Relaxed structures from a DFT study of Re on Ge's site in GeSe2 (I-42d)

They can include metastable forms and reference structures, such as a clean host or a free molecule. Learned potentials proposed many of the starting structures, and made any amorphous part.

A periodic cell (Ge15ReSe32, charge -3, net moment 2 μB), relaxed in HSE06:
48
Lattice="-11.5864 0 0 0 -11.5864 0 -5.7932 -5.7932 9.6418" pbc="T T T"
Ge -5.801 -5.682 0.048
Se -10.151 -10.072 0.904
Se -1.301 -1.314 0.98
Se -4.379 -9.995 1.057
Se -1.432 -7.239 1.121
Se -7.27 -7.176 1.167
Se -10.226 -4.44 1.304
Se -4.338 -4.307 1.283
Se -7.128 -1.367 1.257
Ge -11.549 -8.748 2.248
Ge -5.864 -8.68 2.341
Ge -11.722 -2.833 2.341
Ge -5.652 -2.72 2.503
Se -10.08 -13.038 3.435
Se -13.082 -10.147 3.423
Se -4.358 -7.285 3.508
Se -4.168 -12.923 3.603
Se -7.298 -10.077 3.607
Se -10.195 -7.276 3.569
Se -7.123 -4.188 3.663
Se -13.038 -4.14 3.735
Ge -2.853 -8.697 4.685
Ge -8.737 -14.431 4.763
Ge -8.718 -8.615 4.818
Ge -14.6 -14.473 5.207
Se -13.053 -7.143 5.739
Se -10.186 -4.362 5.84
Se -12.966 -12.726 5.911
Se -7.318 -12.998 6.016
Se -10.141 -10.095 6.008
Se -4.286 -10.001 6.028
Se -7.277 -7.141 5.996
Se -4.896 -4.942 6.974
Ge -8.703 -11.522 7.222
Ge -14.399 -11.448 7.196
Ge -8.764 -5.689 7.207
Ge -14.536 -6.179 7.382
Se -13.09 -16.08 8.308
Se -15.891 -12.935 8.304
Se -10.237 -7.217 8.283
Se -7.208 -10.118 8.395
Se -10.133 -12.908 8.488
Se -7.579 -15.883 8.605
Se -13.074 -10.028 8.565
Se -15.588 -7.595 8.917
Re -5.614 -5.801 9.192
Ge -5.776 -11.585 9.598
Ge -11.565 -5.758 9.566

A periodic cell (Ge15ReSe32, charge -2, net moment 3 μB), relaxed in HSE06:
48
Lattice="-11.5864 0 0 0 -11.5864 0 -5.7932 -5.7932 9.6418" pbc="T T T"
Ge -5.796 -5.703 0.046
Se -10.204 -10.096 0.989
Se -1.283 -1.329 1.044
Se -4.405 -10.025 1.106
Se -1.451 -7.249 1.118
Se -7.265 -7.188 1.177
Se -10.19 -4.461 1.255
Se -4.33 -4.33 1.276
Se -7.126 -1.408 1.258
Ge -11.621 -8.748 2.286
Ge -11.655 -2.875 2.333
Ge -5.869 -8.673 2.371
Ge -5.641 -2.755 2.504
Se -10.057 -13.053 3.43
Se -13.086 -10.169 3.485
Se -4.352 -7.281 3.53
Se -4.162 -12.955 3.608
Se -7.292 -10.094 3.619
Se -10.228 -7.314 3.576
Se -13.014 -4.162 3.688
Se -7.119 -4.227 3.653
Ge -2.885 -8.71 4.723
Ge -8.74 -8.661 4.821
Ge -8.715 -2.869 4.752
Ge -14.583 -14.516 5.171
Se -13.084 -7.16 5.812
Se -10.191 -4.367 5.834
Se -12.974 -12.769 5.903
Se -7.315 -13.043 6.037
Se -10.151 -10.138 6.015
Se -7.293 -7.175 5.988
Se -4.296 -10.032 6.057
Se -4.906 -4.95 6.931
Ge -8.706 -11.557 7.23
Ge -14.398 -11.495 7.202
Ge -8.77 -5.709 7.168
Ge -14.54 -6.142 7.39
Se -13.086 -16.074 8.318
Se -15.887 -12.98 8.316
Se -10.201 -7.206 8.32
Se -7.206 -10.147 8.394
Se -10.141 -12.943 8.489
Se -13.063 -10.059 8.54
Se -7.595 -15.918 8.643
Se -15.565 -7.555 8.955
Re -5.646 -5.786 9.17
Ge -5.772 -11.614 9.585
Ge -11.577 -5.772 9.59

A periodic cell (Ge15ReSe32, charge +3), relaxed in DD-RSH-CAM:
48
Lattice="-11.5864 0 0 0 -11.5864 0 -5.7932 -5.7932 9.6418" pbc="T T T"
Ge -5.798 -11.597 0.027
Re -11.574 -0.006 0.009
Se -1.438 -7.297 1.129
Se -10.132 -4.298 1.119
Se -10.227 -10.178 1.178
Se -4.358 -10.148 1.19
Se -7.224 -7.255 1.201
Se -4.402 -4.346 1.213
Se -7.25 -1.442 1.192
Se -1.343 -1.391 1.203
Ge -5.783 -8.681 2.389
Ge -5.825 -2.896 2.401
Ge -11.664 -8.578 2.523
Ge -11.501 -3.032 2.51
Se -13.134 -4.355 3.522
Se -4.353 -13.024 3.563
Se -7.237 -10.11 3.591
Se -4.316 -7.264 3.587
Se -10.114 -7.23 3.617
Se -7.27 -4.315 3.617
Se -10.18 -13.072 3.679
Se -12.981 -10.117 3.686
Ge -2.916 -14.441 4.766
Ge -8.664 -8.706 4.821
Ge -2.926 -8.704 4.822
Ge -8.659 -14.464 4.855
Se -4.309 -4.388 5.929
Se -13.065 -13.069 6.019
Se -10.105 -10.119 6.027
Se -4.341 -10.131 6.045
Se -7.252 -7.19 5.977
Se -7.254 -13.054 6.093
Se -13.021 -7.316 6.071
Se -10.137 -4.296 6.073
Ge -14.344 -5.695 7.087
Ge -14.485 -11.602 7.22
Ge -8.787 -5.866 7.151
Ge -8.696 -11.568 7.253
Se -15.937 -13.029 8.428
Se -10.134 -12.995 8.443
Se -13.044 -10.175 8.413
Se -7.224 -10.141 8.439
Se -7.177 -16.02 8.476
Se -13.075 -15.934 8.502
Se -10.066 -7.242 8.527
Se -15.97 -7.123 8.452
Ge -11.606 -11.585 9.637
Ge -5.787 -11.588 9.605

A periodic cell (Ge15ReSe32, charge +2, net moment 1 μB), relaxed in DD-RSH-CAM with forces of up to 0.22 eV/Å left:
48
Lattice="-11.5864 0 0 0 -11.5864 0 -5.7932 -5.7932 9.6418" pbc="T T T"
Ge -5.807 -11.581 0.019
Se -1.442 -7.263 1.136
Se -10.138 -4.317 1.13
Se -10.23 -10.204 1.225
Se -4.366 -10.147 1.204
Se -7.221 -7.251 1.202
Se -4.404 -4.337 1.205
Se -7.25 -1.435 1.192
Se -1.365 -1.396 1.219
Ge -5.787 -8.679 2.4
Ge -5.819 -2.881 2.399
Ge -11.652 -8.589 2.482
Ge -11.524 -2.996 2.465
Se -13.1 -4.343 3.549
Se -4.342 -13.028 3.569
Se -7.233 -10.11 3.604
Se -4.331 -7.262 3.604
Se -10.108 -7.232 3.591
Se -7.245 -4.305 3.627
Se -10.166 -13.075 3.651
Se -12.997 -10.099 3.667
Ge -8.673 -14.472 4.844
Ge -2.907 -14.448 4.772
Ge -8.689 -8.704 4.803
Ge -2.918 -8.689 4.83
Se -4.311 -4.367 5.944
Se -13.064 -13.046 6.006
Se -10.112 -10.132 6.015
Se -4.329 -10.139 6.033
Se -7.293 -7.201 5.983
Se -7.265 -13.048 6.069
Se -13.032 -7.288 6.058
Se -10.155 -4.293 6.051
Ge -14.385 -5.714 7.131
Ge -14.483 -11.6 7.223
Ge -8.694 -11.565 7.243
Ge -8.798 -5.841 7.164
Se -7.191 -16.004 8.424
Se -15.94 -13.026 8.423
Se -10.132 -12.99 8.44
Se -13.043 -10.171 8.418
Se -7.224 -10.133 8.425
Se -15.999 -7.133 8.377
Se -13.067 -15.925 8.486
Se -10.117 -7.232 8.498
Ge -11.604 -11.584 9.636
Ge -5.789 -11.582 9.602
Re -5.798 -5.793 9.633

A periodic cell (Ge15ReSe32, charge +1), relaxed in DD-RSH-CAM:
48
Lattice="-11.5864 0 0 0 -11.5864 0 -5.7932 -5.7932 9.6418" pbc="T T T"
Ge -5.804 -11.582 0.029
Ge -5.794 -5.791 0.005
Re -0.006 -0.012 -0.001
Se -10.239 -10.229 1.248
Se -4.358 -10.157 1.223
Se -7.209 -7.255 1.201
Se -1.44 -7.248 1.153
Se -10.144 -4.341 1.153
Se -4.382 -4.34 1.215
Se -7.238 -1.438 1.218
Se -1.367 -1.391 1.234
Ge -5.778 -8.683 2.411
Ge -11.62 -8.617 2.442
Ge -11.556 -2.974 2.432
Ge -5.806 -2.889 2.413
Se -10.151 -13.094 3.628
Se -4.326 -13.05 3.587
Se -7.222 -10.106 3.621
Se -4.334 -7.262 3.621
Se -10.111 -7.235 3.595
Se -13.053 -4.35 3.605
Se -7.229 -4.312 3.646
Se -13.006 -10.083 3.656
Ge -8.685 -14.485 4.845
Ge -14.492 -8.687 4.841
Ge -8.696 -8.693 4.801
Ge -2.89 -2.885 4.797
Se -13.049 -13.042 6.011
Se -7.265 -13.039 6.044
Se -10.12 -10.134 6.005
Se -4.323 -10.144 6.037
Se -13.02 -7.27 6.031
Se -7.303 -7.215 5.999
Se -4.293 -4.365 5.981
Se -10.159 -4.309 6.037
Ge -14.475 -11.602 7.222
Ge -8.691 -11.564 7.223
Ge -14.407 -5.763 7.181
Ge -8.772 -5.814 7.192
Se -7.173 -16.027 8.411
Se -15.936 -13.021 8.421
Se -10.123 -12.985 8.438
Se -13.037 -10.179 8.431
Se -7.219 -10.145 8.413
Se -16.014 -7.138 8.366
Se -13.052 -15.941 8.482
Se -10.137 -7.219 8.481
Ge -5.79 -11.587 9.611

A periodic cell (Ge15ReSe32, net moment 1 μB), relaxed in DD-RSH-CAM:
48
Lattice="-11.5864 0 0 0 -11.5864 0 -5.7932 -5.7932 9.6418" pbc="T T T"
Ge -5.799 -11.581 0.013
Ge -5.795 -5.793 0.006
Se -4.364 -10.156 1.225
Se -10.196 -10.148 1.184
Se -7.213 -7.255 1.201
Se -1.428 -7.232 1.196
Se -10.162 -4.355 1.191
Se -4.379 -4.339 1.208
Se -1.406 -1.462 1.175
Se -7.23 -1.439 1.212
Ge -5.785 -8.69 2.413
Ge -11.572 -8.644 2.417
Ge -11.605 -2.945 2.41
Ge -5.802 -2.887 2.41
Se -10.147 -13.083 3.583
Se -4.328 -13.067 3.603
Se -13.007 -10.092 3.613
Se -7.231 -10.094 3.637
Se -4.333 -7.274 3.615
Se -10.127 -7.234 3.633
Se -13.035 -4.35 3.646
Se -7.233 -4.306 3.634
Ge -8.706 -14.477 4.821
Ge -14.467 -8.694 4.82
Ge -8.691 -8.67 4.825
Ge -2.897 -2.908 4.821
Se -13.056 -13.042 6.017
Se -7.277 -13.042 6.029
Se -10.116 -10.133 6.013
Se -4.312 -10.14 6.017
Se -13.02 -7.253 5.995
Se -7.289 -7.218 6.038
Se -4.302 -4.362 6.028
Se -10.154 -4.327 6.002
Ge -14.482 -11.597 7.218
Ge -8.69 -11.572 7.22
Ge -14.434 -5.808 7.209
Ge -8.736 -5.766 7.216
Se -13.028 -15.955 8.44
Se -15.94 -13.012 8.419
Se -10.127 -12.99 8.44
Se -13.04 -10.18 8.435
Se -7.226 -10.159 8.417
Se -15.934 -7.181 8.434
Se -10.147 -7.201 8.442
Se -7.246 -15.983 8.471
Ge -5.794 -11.589 9.63
Re -5.799 -5.803 9.64

A periodic cell (Ge15ReSe32, charge -1), relaxed in DD-RSH-CAM with forces of up to 0.21 eV/Å left:
48
Lattice="-11.5864 0 0 0 -11.5864 0 -5.7932 -5.7932 9.6418" pbc="T T T"
Ge -5.803 -11.59 0.044
Ge -11.559 -5.833 0.014
Ge -5.729 -5.802 0.022
Re -11.482 -0.256 0.317
Se -1.663 -1.77 0.706
Se -4.346 -10.167 1.244
Se -10.1 -9.995 1.212
Se -7.163 -7.236 1.246
Se -4.318 -4.322 1.187
Se -1.434 -7.196 1.255
Se -10.249 -4.361 1.292
Se -7.185 -1.449 1.296
Ge -11.931 -2.991 2.242
Ge -5.749 -8.688 2.447
Ge -11.535 -8.598 2.437
Ge -5.755 -2.939 2.46
Se -10.779 -12.525 2.574
Se -4.22 -13.08 3.566
Se -4.294 -7.263 3.635
Se -12.956 -10.074 3.651
Se -7.171 -10.076 3.701
Se -10.126 -7.217 3.74
Se -7.116 -4.293 3.746
Se -12.988 -4.388 3.824
Ge -8.828 -14.287 4.561
Ge -14.433 -8.675 4.848
Ge -14.497 -14.517 4.881
Ge -8.667 -8.678 4.888
Se -10.038 -10.269 5.981
Se -4.274 -10.15 6.03
Se -9.981 -4.326 6.008
Se -7.237 -13.243 6.122
Se -13.044 -13.086 6.085
Se -13.024 -7.23 6.073
Se -4.348 -4.365 6.092
Se -7.263 -7.295 6.174
Ge -8.586 -11.698 7.196
Ge -14.437 -11.584 7.258
Ge -14.45 -5.771 7.269
Ge -8.65 -5.718 7.316
Se -10.12 -13.024 8.435
Se -7.18 -10.231 8.399
Se -10.228 -7.178 8.373
Se -13.073 -15.937 8.537
Se -15.857 -13.022 8.476
Se -13.011 -10.176 8.496
Se -15.874 -7.233 8.52
Se -7.104 -16.142 8.768

A periodic cell (Ge15ReSe32, charge -2, net moment 1 μB), relaxed in DD-RSH-CAM with forces of up to 0.12 eV/Å left:
48
Lattice="-11.5864 0 0 0 -11.5864 0 -5.7932 -5.7932 9.6418" pbc="T T T"
Ge -5.805 -5.714 0.031
Se -1.242 -1.321 0.884
Se -10.184 -10.113 1.063
Se -4.389 -10.013 1.104
Se -1.457 -7.267 1.102
Se -7.251 -7.202 1.178
Se -10.218 -4.484 1.269
Se -4.361 -4.332 1.267
Se -7.124 -1.382 1.263
Ge -11.61 -8.687 2.327
Ge -11.678 -2.863 2.29
Ge -5.857 -8.681 2.38
Ge -5.665 -2.756 2.496
Se -10.08 -13.065 3.423
Se -13.062 -10.151 3.491
Se -4.349 -7.286 3.548
Se -4.16 -12.974 3.587
Se -7.299 -10.088 3.62
Se -10.192 -7.258 3.593
Se -13.038 -4.16 3.651
Se -7.117 -4.219 3.677
Ge -2.874 -8.714 4.73
Ge -8.741 -8.648 4.818
Ge -8.738 -2.873 4.759
Ge -14.632 -14.565 5.129
Se -13.043 -7.166 5.761
Se -13.029 -12.845 5.918
Se -10.184 -4.365 5.865
Se -7.336 -13.002 5.992
Se -10.155 -10.109 6.019
Se -7.325 -7.183 6.009
Se -4.291 -10.031 6.063
Se -4.899 -5.018 7.038
Ge -14.416 -11.518 7.2
Ge -8.718 -11.545 7.216
Ge -8.777 -5.713 7.221
Ge -14.467 -6.187 7.403
Se -13.071 -16.072 8.325
Se -15.924 -12.979 8.309
Se -10.227 -7.231 8.326
Se -7.217 -10.143 8.388
Se -10.145 -12.938 8.469
Se -13.069 -10.08 8.517
Se -7.56 -15.885 8.581
Se -15.554 -7.517 8.98
Re -17.142 -5.716 9.253
Ge -5.794 -11.612 9.579
Ge -11.557 -5.766 9.594

A periodic cell (Ge15ReSe32, charge -3), relaxed in DD-RSH-CAM with forces of up to 0.15 eV/Å left:
48
Lattice="-11.5864 0 0 0 -11.5864 0 -5.7932 -5.7932 9.6418" pbc="T T T"
Ge -5.809 -5.685 0.032
Se -1.242 -1.279 0.921
Se -10.173 -10.141 0.957
Se -4.407 -9.98 1.069
Se -1.46 -7.196 1.128
Se -7.268 -7.168 1.166
Se -10.217 -4.458 1.278
Se -4.36 -4.311 1.279
Se -7.111 -1.357 1.264
Ge -11.545 -8.647 2.293
Ge -11.693 -2.822 2.274
Ge -5.895 -8.682 2.358
Ge -5.659 -2.725 2.508
Se -10.079 -13.046 3.433
Se -13.083 -10.122 3.392
Se -4.373 -7.304 3.527
Se -4.155 -12.944 3.597
Se -7.363 -10.063 3.603
Se -10.194 -7.175 3.649
Se -7.123 -4.189 3.68
Se -13.023 -4.107 3.679
Ge -2.857 -8.725 4.68
Ge -8.741 -14.431 4.772
Ge -8.75 -8.582 4.826
Ge -14.605 -14.511 5.165
Se -13.016 -7.181 5.685
Se -12.995 -12.779 5.93
Se -10.167 -4.328 5.906
Se -7.335 -12.989 6.017
Se -10.155 -10.083 6.008
Se -4.29 -10.007 6.043
Se -7.286 -7.173 6.024
Se -4.911 -5.048 6.975
Ge -14.415 -11.474 7.197
Ge -8.714 -11.504 7.215
Ge -8.722 -5.673 7.24
Ge -14.499 -6.258 7.331
Se -13.09 -16.12 8.251
Se -15.931 -12.928 8.306
Se -10.228 -7.201 8.283
Se -7.216 -10.097 8.374
Se -10.133 -12.899 8.478
Se -13.082 -10.042 8.541
Se -7.583 -15.921 8.718
Se -15.522 -7.592 8.931
Re -17.079 -5.749 9.183
Ge -5.81 -11.568 9.588
Ge -11.564 -5.751 9.557

A periodic cell (Ge15ReSe32, charge -4, net moment 1 μB), relaxed in DD-RSH-CAM with forces of up to 0.13 eV/Å left:
48
Lattice="-11.5864 0 0 0 -11.5864 0 -5.7932 -5.7932 9.6418" pbc="T T T"
Ge -0.096 -5.87 0.023
Ge -5.714 -5.652 0.055
Se -4.464 -9.929 0.885
Se -1.203 -1.29 0.854
Se -10.221 -10.049 1.08
Se -7.215 -7.166 1.088
Se -1.46 -7.298 1.233
Se -10.303 -4.474 1.294
Se -7.068 -1.392 1.332
Se -4.351 -4.335 1.402
Ge -5.889 -8.696 2.295
Ge -11.722 -2.818 2.316
Ge -11.646 -8.703 2.72
Ge -5.605 -2.697 2.781
Se -3.853 -12.485 3.342
Se -13.555 -10.618 3.292
Se -9.848 -7.05 3.423
Se -10.138 -13.063 3.504
Se -7.371 -4.328 3.517
Se -7.29 -10.077 3.596
Se -4.366 -7.43 3.558
Se -13.151 -3.985 3.723
Ge -2.973 -9.02 4.66
Ge -8.662 -8.52 4.762
Ge -8.783 -2.95 4.751
Ge -3.159 -14.167 5.019
Se -13.041 -7.448 5.553
Se -7.325 -13.045 5.916
Se -10.103 -10.044 5.904
Se -10.203 -4.325 6.029
Se -13.004 -12.813 6.143
Se -7.226 -7.21 6.105
Se -4.374 -10.03 6.254
Se -4.81 -5.037 6.996
Ge -8.682 -11.511 7.111
Ge -8.718 -5.734 7.244
Ge -14.437 -11.478 7.349
Ge -14.434 -6.364 7.253
Se -13.048 -16.236 8.151
Se -10.172 -7.264 8.338
Se -15.923 -12.975 8.44
Se -10.118 -12.87 8.367
Se -7.217 -10.163 8.378
Se -7.509 -15.922 8.623
Se -13.073 -10.029 8.637
Se -15.523 -7.549 8.972
Re -17.012 -5.701 9.23
Ge -11.588 -5.837 9.565

A periodic cell (Ge15ReSe32, charge -5), relaxed in DD-RSH-CAM with forces of up to 0.18 eV/Å left:
48
Lattice="-11.5864 0 0 0 -11.5864 0 -5.7932 -5.7932 9.6418" pbc="T T T"
Ge -11.525 -5.806 0.083
Se -10.067 -10.091 0.853
Se -7.338 -7.113 1.008
Se -1.188 -1.168 1.036
Se -4.549 -10.003 1.084
Se -4.45 -4.341 1.063
Se -1.283 -7.286 1.314
Se -7.155 -1.381 1.258
Se -10.204 -4.438 1.447
Ge -6.064 -8.57 2.236
Ge -11.681 -2.768 2.359
Ge -5.6 -2.809 2.365
Ge -11.391 -8.76 2.496
Se -13.167 -10.15 3.379
Se -4.438 -7.261 3.362
Se -10.032 -13.018 3.496
Se -4.192 -12.93 3.514
Se -7.392 -10.029 3.591
Se -7.103 -4.226 3.579
Se -13.035 -4.015 3.781
Se -10.218 -7.235 3.956
Ge -3.013 -8.729 4.567
Ge -8.597 -14.412 4.748
Ge -8.723 -8.679 5.011
Ge -14.63 -14.365 5.204
Se -13.169 -7.193 5.599
Se -7.112 -12.934 5.814
Se -4.467 -10.013 5.894
Se -10.059 -4.301 5.871
Se -13.054 -12.625 6.044
Se -10.032 -10.241 6.233
Se -7.236 -7.232 6.152
Se -4.944 -4.966 6.941
Ge -14.518 -11.243 7.233
Ge -8.51 -11.755 7.329
Ge -14.606 -6.284 7.27
Ge -8.708 -5.687 7.255
Se -13.144 -16.178 8.187
Se -15.917 -12.866 8.308
Se -10.23 -7.207 8.283
Se -7.126 -10.18 8.47
Se -9.559 -13.274 8.627
Se -13.464 -9.749 8.616
Se -7.584 -15.939 8.742
Se -15.726 -7.601 8.854
Ge -11.625 -11.511 9.085
Re -17.056 -5.667 9.183
Ge -11.634 -5.784 9.531

A periodic cell (Ge15ReSe32, charge +1, net moment 2 μB), relaxed in DD-RSH-CAM:
48
Lattice="-11.5864 0 0 0 -11.5864 0 -5.7932 -5.7932 9.6418" pbc="T T T"
Ge -5.797 -11.583 0.006
Ge -5.798 -5.791 0
Re -0.001 -0.01 0
Se -4.37 -10.15 1.212
Se -10.195 -10.126 1.159
Se -7.213 -7.25 1.202
Se -1.429 -7.255 1.18
Se -10.159 -4.343 1.182
Se -4.382 -4.34 1.207
Se -1.401 -1.473 1.165
Se -7.225 -1.441 1.198
Ge -5.786 -8.685 2.409
Ge -11.568 -2.956 2.447
Ge -5.801 -2.888 2.405
Ge -11.609 -8.64 2.453
Se -10.152 -13.06 3.609
Se -4.332 -13.048 3.59
Se -13.003 -10.117 3.636
Se -7.236 -10.105 3.617
Se -4.324 -7.272 3.608
Se -10.127 -7.247 3.619
Se -13.069 -4.344 3.603
Se -7.24 -4.306 3.623
Ge -8.685 -14.465 4.821
Ge -14.48 -8.7 4.82
Ge -8.68 -8.686 4.821
Ge -2.909 -2.89 4.806
Se -13.066 -13.053 6.023
Se -10.105 -10.132 6.019
Se -4.317 -10.139 6.027
Se -13.036 -7.266 6.03
Se -7.27 -7.214 6.016
Se -4.323 -4.363 6.002
Se -10.134 -4.309 6.025
Se -7.268 -13.049 6.052
Ge -14.48 -11.596 7.227
Ge -8.692 -11.577 7.236
Ge -14.428 -5.765 7.178
Ge -8.744 -5.803 7.19
Se -13.042 -15.945 8.45
Se -15.937 -13.016 8.428
Se -10.13 -12.998 8.443
Se -13.039 -10.171 8.431
Se -7.229 -10.157 8.429
Se -7.253 -15.984 8.488
Se -15.912 -7.181 8.464
Se -10.126 -7.216 8.456
Ge -5.793 -11.589 9.626

A periodic cell (Ge15ReSe32, charge -1, net moment 2 μB), relaxed in DD-RSH-CAM:
48
Lattice="-11.5864 0 0 0 -11.5864 0 -5.7932 -5.7932 9.6418" pbc="T T T"
Ge -5.807 -11.598 0.05
Ge -11.541 -5.834 0.036
Re -11.469 -0.259 0.413
Se -1.713 -1.836 0.663
Se -10.114 -9.848 0.982
Se -4.353 -10.175 1.249
Se -7.162 -7.238 1.214
Se -4.322 -4.33 1.177
Se -1.385 -7.228 1.284
Se -10.255 -4.344 1.325
Se -7.19 -1.457 1.304
Ge -11.938 -2.932 2.228
Ge -5.764 -8.691 2.432
Ge -11.499 -8.656 2.46
Ge -5.75 -2.947 2.457
Se -10.775 -12.518 2.673
Se -4.244 -13.074 3.578
Se -4.313 -7.258 3.615
Se -12.962 -10.101 3.66
Se -7.215 -10.085 3.655
Se -7.108 -4.316 3.736
Se -10.142 -7.239 3.771
Se -12.991 -4.339 3.795
Ge -8.802 -14.322 4.572
Ge -14.437 -8.66 4.822
Ge -14.512 -14.501 4.89
Ge -8.658 -8.687 4.901
Se -10.016 -10.281 6.002
Se -4.272 -10.116 6.024
Se -13.043 -7.196 6.045
Se -9.961 -4.345 6.024
Se -7.222 -13.253 6.106
Se -13.062 -13.064 6.087
Se -4.343 -4.357 6.116
Se -7.252 -7.314 6.196
Ge -8.572 -11.728 7.206
Ge -14.436 -11.539 7.258
Ge -14.454 -5.771 7.303
Ge -8.654 -5.76 7.342
Se -10.116 -13.046 8.44
Se -7.176 -10.259 8.41
Se -10.261 -7.198 8.363
Se -13.047 -15.93 8.529
Se -15.82 -12.995 8.485
Se -12.982 -10.139 8.473
Se -15.883 -7.222 8.538
Se -7.129 -16.162 8.756
Ge -11.522 -11.591 9.64

A periodic cell (Ge15ReSe32, charge -3, net moment 2 μB), relaxed in DD-RSH-CAM with forces of up to 0.17 eV/Å left:
48
Lattice="-11.5864 0 0 0 -11.5864 0 -5.7932 -5.7932 9.6418" pbc="T T T"
Ge -5.801 -5.681 0.039
Se -10.181 -10.083 0.912
Se -1.289 -1.33 0.999
Se -4.391 -9.996 1.068
Se -1.424 -7.24 1.115
Se -7.256 -7.175 1.168
Se -10.229 -4.444 1.3
Se -4.351 -4.307 1.281
Se -7.118 -1.373 1.259
Ge -11.556 -8.75 2.244
Ge -5.864 -8.678 2.35
Ge -11.71 -2.837 2.347
Ge -5.65 -2.72 2.509
Se -10.076 -13.035 3.435
Se -13.082 -10.139 3.424
Se -4.358 -7.286 3.51
Se -4.169 -12.923 3.601
Se -7.295 -10.074 3.612
Se -10.206 -7.289 3.57
Se -7.117 -4.19 3.665
Se -13.027 -4.14 3.735
Ge -2.851 -8.69 4.686
Ge -8.737 -14.436 4.753
Ge -8.722 -8.618 4.816
Ge -14.589 -14.467 5.197
Se -13.069 -7.135 5.757
Se -10.178 -4.364 5.836
Se -12.966 -12.717 5.91
Se -7.335 -12.999 6.012
Se -10.135 -10.098 6.008
Se -4.273 -10.007 6.019
Se -7.291 -7.14 5.992
Se -4.893 -4.938 6.959
Ge -8.701 -11.521 7.226
Ge -14.394 -11.446 7.199
Ge -8.764 -5.686 7.209
Ge -14.549 -6.169 7.391
Se -13.091 -16.087 8.313
Se -15.887 -12.93 8.299
Se -10.233 -7.208 8.291
Se -7.206 -10.121 8.397
Se -10.132 -12.906 8.485
Se -7.585 -15.875 8.593
Se -13.073 -10.024 8.565
Se -15.567 -7.593 8.914
Re -5.633 -5.811 9.172
Ge -5.771 -11.585 9.592
Ge -11.567 -5.757 9.572

A periodic cell (Ge15ReSe32, charge -2, net moment 3 μB), relaxed in DD-RSH-CAM with forces of up to 0.12 eV/Å left:
48
Lattice="-11.5864 0 0 0 -11.5864 0 -5.7932 -5.7932 9.6418" pbc="T T T"
Ge -5.796 -5.703 0.041
Se -10.21 -10.103 0.994
Se -4.416 -10.024 1.109
Se -1.439 -7.249 1.116
Se -1.284 -1.335 1.053
Se -7.255 -7.187 1.179
Se -10.201 -4.462 1.254
Se -4.342 -4.329 1.276
Se -7.116 -1.41 1.258
Ge -11.626 -8.756 2.282
Ge -11.649 -2.87 2.335
Ge -5.868 -8.673 2.377
Ge -5.641 -2.755 2.509
Se -10.053 -13.051 3.432
Se -13.089 -10.166 3.486
Se -4.356 -7.278 3.533
Se -4.164 -12.954 3.606
Se -7.291 -10.094 3.619
Se -10.232 -7.321 3.564
Se -13.004 -4.165 3.681
Se -7.116 -4.228 3.656
Ge -2.887 -8.707 4.718
Ge -8.713 -2.87 4.747
Ge -8.743 -8.66 4.812
Ge -14.571 -14.513 5.157
Se -13.103 -7.156 5.821
Se -10.179 -4.37 5.831
Se -12.978 -12.762 5.907
Se -7.326 -13.037 6.033
Se -10.138 -10.135 6.018
Se -7.311 -7.172 5.987
Se -4.286 -10.035 6.052
Se -4.901 -4.943 6.932
Ge -8.706 -11.559 7.238
Ge -14.397 -11.492 7.209
Ge -8.776 -5.71 7.178
Ge -14.544 -6.135 7.403
Se -13.085 -16.074 8.325
Se -15.886 -12.98 8.312
Se -10.203 -7.21 8.322
Se -7.206 -10.147 8.393
Se -10.142 -12.944 8.489
Se -13.061 -10.057 8.543
Se -7.604 -15.914 8.637
Se -15.548 -7.558 8.959
Re -5.65 -5.796 9.16
Ge -5.769 -11.613 9.576
Ge -11.576 -5.774 9.588

A periodic cell (Ge15ReSe32, charge -2, atomic moments summing to 0.8 μB), relaxed in r2SCAN+rVV10 with forces of up to 0.17 eV/Å left:
48
Lattice="-11.5864 0 0 0 -11.5864 0 -5.7932 -5.7932 9.6418" pbc="T T T"
Ge -5.809 -11.576 0.042
Ge -11.556 -5.811 0.052
Re -11.506 -0.248 0.392
Se -1.746 -1.779 0.696
Se -10.067 -9.824 1.05
Se -4.282 -4.308 1.136
Se -7.173 -7.23 1.194
Se -4.324 -10.164 1.252
Se -1.456 -7.152 1.302
Se -10.271 -4.309 1.34
Se -7.201 -1.437 1.31
Ge -12 -2.922 2.278
Ge -5.754 -8.672 2.426
Ge -11.509 -8.61 2.414
Ge -5.737 -2.948 2.437
Se -10.793 -12.474 2.624
Se -4.225 -13.071 3.573
Se -12.98 -10.094 3.615
Se -4.313 -7.212 3.607
Se -7.194 -10.079 3.665
Se -7.086 -4.336 3.716
Se -10.142 -7.186 3.759
Se -12.996 -4.394 3.887
Ge -8.789 -14.292 4.527
Ge -14.436 -8.651 4.801
Ge -14.521 -14.523 4.918
Ge -8.664 -8.651 4.881
Se -10.026 -10.276 5.971
Se -4.308 -10.084 6.023
Se -13.017 -7.215 6.021
Se -9.986 -4.298 5.984
Se -7.17 -13.232 6.084
Se -13.058 -13.037 6.079
Se -7.26 -7.275 6.187
Se -4.379 -4.332 6.168
Ge -8.546 -11.715 7.169
Ge -14.465 -11.523 7.256
Ge -14.462 -5.795 7.31
Ge -8.657 -5.674 7.336
Se -10.272 -7.173 8.33
Se -10.118 -13.042 8.398
Se -7.168 -10.221 8.387
Se -13.057 -15.902 8.53
Se -15.81 -13.001 8.528
Se -12.983 -10.114 8.461
Se -15.909 -7.231 8.597
Se -7.091 -16.114 8.763
Ge -11.513 -11.581 9.622
